First-principles data

[SCAN] hexagonal TaN (#194) (remark: doubtful: it includes the strain energy of another functional's geometry): formation energy = -1.03 eV/atom; vs lab value: TaN (B35 type, P6/mmm): formation enthalpy = -59 kcal/mol (298 K)
[PBE] orthorhombic Hf3NbO8 (#25) (remark: doubtful: it includes the strain energy of another functional's geometry): formation energy = -3.20 eV/atom
[PBEsol] ZnScAlO4 (R3m): formation energy = -2.56 eV/atom
[r2SCAN] W3MoO12 (I4mm): formation energy = -2.25 eV/atom
[PBEsol] tetragonal BaZrIn3Sn3 (#99) (remark: doubtful: it includes the strain energy of another functional's geometry): formation energy = -0.30 eV/atom
[LAK] cubic Hf3InN4 (#221) (remark: doubtful: it includes the strain energy of another functional's geometry): formation energy = -1.20 eV/atom
[PW91] Rb2Cs2Se3S3 (Cm): formation energy = -0.98 eV/atom
[r2SCAN] orthorhombic Ba2Rh2N3F3 (#42) (remark: doubtful: it includes the strain energy of another functional's geometry): formation energy = -1.40 eV/atom
[PET-OMAD-S (machine-learned potential)] tetragonal CaBe2Ge2 (#129): formation energy = -0.32 eV/atom
[PBE] Y2ZnSe4 spinel: formation energy = -1.52 eV/atom
[PBEsol] trigonal Pb2GeSe3 (#156), P3m1 ordering, 17% unlike pairs: formation energy = -0.42 eV/atom
[WC] CaCdZn2O4 (Amm2) (remark: doubtful: it includes the strain energy of another functional's geometry): formation energy = -1.81 eV/atom
[MACE-MPA-0 (machine-learned potential)] AlB2-type ThAl2: formation energy = -0.45 eV/atom; vs lab value: formation enthalpy = -140 kJ/mol (298 K, direct synthesis calorimetry)
[SCAN] SrCaZrPtO6 (Pmmm) (remark: doubtful: it includes the strain energy of another functional's geometry): formation energy = -2.65 eV/atom
[BLYP] rhombohedral ordered Mg0.5Zn0.5SiO3 (#146): formation energy = -2.46 eV/atom
[MACE-MPA-0 (machine-learned potential)] CV2 (P-3m1): formation energy = -0.47 eV/atom; vs lab value: CV2 (phase not stated): formation enthalpy = -35.4 kcal/mol (298 K)